Computed values

With HSE06 with spin-orbit coupling, we obtain for ferroelectric tin hypothiodiphosphate (on the r2SCAN structure) a computed band gap Eg of 2.77 eV.
Calculations on tetragonal Mn3Ta2O8 in I41/a, no. 88 with r²SCAN yield a volume per atom of 11.9 A^3/atom. As measured, it has a volume of 11.81 Å³/atom (100 K, diffraction).
Calculations on SiB6 in Pm-3m with rev-vdW-DF2 yield a cell length a of 4.130 Å. When it is measured, a = 4.13 Å (diffraction).
Calculations on low-temperature germanium(IV) sulfide in Fdd2, no. 43 with r2SCAN+D3 yield a formation energy of -0.39 eV atom⁻¹. As measured, GeS2 (P21/c) has a formation enthalpy of -125 kJ/mol (at 298 K, by fluorine bomb calorimetry).
Calculations on phenakite-type dilithium molybdate with r2SCAN+rVV10 yield a static dielectric constant ε0 of 5.2. Experimentally, Li2MoO4 (R-3) has a static permittivity of 5.61 (rhombohedral R-3, ceramic, microwave frequency, cold sintered, 95.7% dense).
With r²SCAN, we obtain for monoclinic InSb2Se4Br in C2/m, no. 12 a formation energy of -0.51 eV atom⁻¹.
Calculations on Ca2CuO3 in Immm with r²SCAN yield a volume per atom of 12.4 A^3/atom. Experimentally, it has a volume of 12.56 Å³/atom (diffraction).
Calculations on chalcopyrite silver aluminium telluride with revPBE+D3 yield a formation energy of -0.19 eV atom⁻¹.
Calculations on rock salt europium(II) telluride in Fm-3m, no. 225 with HSE yield a Eu spin magnetic moment ms of 6.96 μ_B. In the lab, it shows an ordered moment of 6.94 μB (NaCl type, for Eu, extrapolated to 0 K).
Calculations on orthorhombic barium dibromide in Pnma, no. 62 with r2SCAN+D4 yield a volume per atom of 34.1 A^3/atom. Measurements on it find a volume of 33.90 Å³/atom (diffraction).
Calculations on tetragonal thallium monoselenide in I4/mcm, no. 140 (on the r2SCAN+rVV10 structure) with G0W0@r2SCAN yield a computed smallest direct band-gap energy Eg,dir of 1.33 eV. In the lab, it shows a smallest direct gap of 0.99 eV (in the basal plane, polarised optical measurement).
With r2SCAN+D3, we obtain for spinel trisilicon tetranitride a cell length a of 7.706 Å. As measured, it has a = 7.8 Å (γ, powder, X-ray diffraction).
With r2SCANh, we obtain for sphalerite (zinc(II) sulfide) a transverse optical phonon frequency at the Γ point of 275 cm⁻¹. Experiment gives it a zone-centre TO phonon of 279 cm⁻¹ (zincblende).
With GGA-PBE, we obtain for rhombohedral triniobium octabromide in R-3m, no. 166 (remark: the highest of several in any direction) a longitudinal-optical (LO) phonon frequency at the Brillouin zone center of 292 cm⁻¹.
With BEEF-vdW, we obtain for CrCl3 in C2/m a magnetic moment of 0.75 Bohr magnetons per atom. In the lab, CrCl3 (R-3) shows a saturation moment per atom of 0.72 μB (in a saturating field, magnetometry).
With RPBE, we obtain for B2 TiFe a bulk modulus B0 of 181 GPa.
Calculations on rhombohedral Sn4As3 in R-3m, no. 166 with vdW-DF3-opt2 yield a cell length a of 4.123 Å and a lattice constant c of 36.382 Å. Experimentally, it has a = 4.087, c = 36.045 Å (X-ray diffraction).
With r²SCAN, we obtain for filled skutterudite CeOs4P12 a formation energy of -0.72 eV atom⁻¹.
Calculations on CeTe3 in Cmcm with BLYP (remark: it relaxed far from the starting structure) yield a formation energy of -0.97 eV atom⁻¹.
Calculations on hexagonal Nd3Ga3Ge2O10S3 in P-62c, no. 190 with revPBE+D3 yield a volume per atom of 15.4 A^3/atom.
With r2SCAN+rVV10 with independent particles and HSE06's gap, where absorption reaches 1 per μm, we obtain for alpha-germanium monoselenide in Pnma, no. 62 (on the r2SCAN+rVV10 structure) a computed optical (excitonic) gap of 1.86 eV. Experiment gives GeSe (Pnma) a band gap of 1.2 eV (optical).
With r2SCAN+D3, we obtain for hexagonal PrNi5 in P6/mmm, no. 191 a longitudinal sound speed of 5.37 km s⁻¹, a transverse speed of sound of 2.85 km s⁻¹ and a Debye temp. of 395 K. In experiments on PrNi5 (P6/mmm), the Debye temperature is 230 K (hexagonal).
With HSE, we obtain for Zr2SnC MAX phase in P63/mmc a formation energy of -0.91 eV atom⁻¹.
Calculations on 211 MAX phase chromium aluminium carbide with r2SCANh yield a formation energy of 0.01 eV atom⁻¹.